Compound; Space group; System; Functional; Remark; Result; measured
KGeIO₆; P312; -; HSE06, of the electrons alone, at long wavelengths; -; "Δn 0.229; real part of the refractive index 1.663"; -
copper cadmium gallium telluride CuCd₂GaTe₄; I4̄; temperature: 300; r²SCAN+rVV10; -; "κL along c at 300 K (r2SCAN-BTE) 4.27 W m-1 K-1; isotope effect P = κ_pure/κ_nat − 1 on the lattice thermal conductivity at 300 K in vdW-corrected r2SCAN 1.15 %"; -
Th-Pt-Al compound ThPtAl; P6̄2m; -; r²SCAN with the coupling to phonons; -; Sommerfeld constant γ from r2SCAN 2.83 mJ/(mol K²); -
lithium cobalt sulfide LiCo₂S₄; Fd3̄m; -; r²SCAN; -; E_form -0.64 eV/atom; -
Tb-Ag-Tl compound Tb₅AgTl₄; P4/mmm; -; r²SCAN; "4f moments left out; the magnetic order is undecided"; "maximum on-site magnetic moment 0.16 μB; magnetisation μ0M 0.01 T; absolute spin polarisation at the Fermi level 9 %; lowest energy among non-FM spin configurations, referenced to FM 4 meV per magnetic atom"; -
barium gallium oxide Ba₄GaO; P2₁/m; (010) facet; r²SCAN; -; γ_surf 0.33 J m-2; -
Mn-Fe compound Mn₇Fe; Im3̄m; -; r²SCAN; -; bulk modulus B0 92 GPa; -
(101̄7) Ge₂TeSe surface; R3̄m; -; r²SCAN; perhaps lowered by a distortion; γ_surf 0.18 J m-2; -
MgZrF6; Fm-3m; -; r²SCAN; -; atomic volume 15.8 A^3/atom; -
Y-In-Sn compound YInSn; Cmcm; -; r²SCAN; -; "ρ 6.79 g/cm³; crystal binding energy relative to isolated atoms 3.83 eV/atom; Fermi-level density of states 0.46 per eV per atom"; -
lithium titanium sulfide LiTi₂S₄; C2/m; -; r²SCAN; -; "shear modulus G 35 GPa; elastic modulus (E) 86 GPa"; -
LaY3Sc4O12; Pm; -; Slack's formula on r²SCAN's elastic constants; -; lattice thermal conductivity at 300 K from the Slack model 9.1 W m-1 K-1; -
cristobalite-type BAsO4; I-4; -; Boltzmann equation in r²SCAN; -; "off-diagonal share of the lattice thermal conductivity at 300 K from r2SCAN Boltzmann transport 0.26 %; ratio of maximum to minimum directional lattice thermal conductivity at 300 K from the Boltzmann transport equation with the r2SCAN functional 1.20; worst-direction phonon thermal conductivity kph at 300 K (Boltzmann transport, r2SCAN) 34.86 W m-1 K-1; mean relative phonon linewidth at 300 K (BTE, r2SCAN) 0.70 %; lattice thermal conductivity (κxx + κyy + κzz)/3 at 300 K in r2SCAN 39.45 W m-1 K-1"; -
Sc3Ti2Si3; P63/mcm; -; r²SCAN; -; E_form -0.79 eV/atom; -
Bi₂TeS₂; Pnma; -; r²SCAN+rVV10; -; "ρ 6.78 g/cm³; ΔE vs. competing phases 55 meV per atom; crystal binding energy relative to isolated atoms 3.09 eV/atom"; -
strontium bismuth oxide Sr₅Bi₂O₂; P4/mmm; -; Boltzmann equation in r²SCAN; -; "off-diagonal share of the lattice thermal conductivity at 300 K from r2SCAN Boltzmann transport 7.69 %; ratio of maximum to minimum directional lattice thermal conductivity at 300 K from the Boltzmann transport equation with the r2SCAN functional 1.18; worst-direction phonon thermal conductivity kph at 300 K (Boltzmann transport, r2SCAN) 1.93 W m-1 K-1; mean relative phonon linewidth at 300 K (BTE, r2SCAN) 4.80 %; Tr(κL)/3 at 300 K from DFT (r2SCAN) and the Boltzmann transport equation 2.16 W m-1 K-1"; -
cubic Rb2GeF6; Fm-3m; (111) surface; r²SCAN; -; valence band maximum below the vacuum level 8.40 eV; -
calcium tin oxide CaSnO₃; R3̄; -; optB86b-vdW; -; "ρ 5.10 g/cm³; ΔE vs. competing phases 7 meV per atom"; CaSnO3 (perovskite type, Pnma): density = 5.572 g/cm³ (X-ray cell volume)
scandium nickel phosphide ScNi₄P₃; Pnma; -; r²SCAN; -; "shear modulus G 81 GPa; elastic modulus (E) 208 GPa"; -
β-Si₃N₄; -; -; HSE06; -; largest eigenvalue of the κl tensor at 300 K (HSE06 + BTE) 325.01 W m-1 K-1; -
InSbS4; P2/m; -; Boltzmann equation in r²SCAN+rVV10; -; "off-diagonal share of the lattice thermal conductivity at 300 K from r2SCAN Boltzmann transport 2.00 %; ratio of maximum to minimum directional lattice thermal conductivity at 300 K from the Boltzmann transport equation with the r2SCAN functional 6.28; worst-direction phonon thermal conductivity kph at 300 K (Boltzmann transport, r2SCAN) 1.86 W m-1 K-1; mean relative phonon linewidth at 300 K (BTE, r2SCAN) 2.20 %; Tr(κL)/3 at 300 K from DFT (r2SCAN) and the Boltzmann transport equation 7.91 W m-1 K-1"; -
Er-Mg-Rh compound Er₂Mg₂Rh; I4/mmm; -; r²SCAN; 4f moments left out; total magnetic moment per atom 0.00 Bohr magnetons per atom; -
lanthanum gallium selenide La₂Ga₂Se; R3̄m; -; r²SCAN+rVV10; -; atomic volume 25.6 A^3/atom; -
RuO2; I41/amd; -; r²SCAN; -; atomic volume 12.0 A^3/atom; RuO2 (P42/mnm): volume = 10.46 Å³/atom (diffraction)
calcium molybdenum oxide Ca₂Mo₃O₈; P1̄; -; r²SCAN+U; the magnetic order is undecided; total magnetic moment per atom 0.15 Bohr magnetons per atom; -
Ti4NbGe3; I4/mcm; -; r²SCAN; -; atomic volume 16.1 A^3/atom; -
Sn2P2Se6; P21/c; -; derived from AMSET without the carriers' screening of phonons (r²SCAN's bands fitted to HSE06's, with spin-orbit coupling), and from the phonons' Boltzmann equation (r²SCAN+rVV10); -; maximum p-type thermoelectric figure of merit at 900 K (κL scaled from 300 K) 0.91; -
Na-Tl compound NaTl; Cmcm; (011) facet; r²SCAN+rVV10; -; work function 3.01 eV; -
KCrO₃F; P1; -; HSE06+D3; -; total magnetic moment per atom 0.00 Bohr magnetons per atom; -
magnesium titanium oxide Mg₄Ti₃O₁₀; Pbca; (100) facet; r²SCAN; -; valence band maximum below the vacuum level 7.07 eV; -
Mn-Co-Al compound Mn₃Co₄Al; I4/mmm; -; r²SCAN; -; "ρ 7.79 g/cm³; ΔE vs. competing phases 45 meV per atom; crystal binding energy relative to isolated atoms 4.25 eV/atom; Fermi-level density of states 0.52 per eV per atom"; -
magnesium aluminum telluride Mg₅Al₂Te₈; I4̄m2; -; HSE06; -; E_form -0.87 eV/atom; -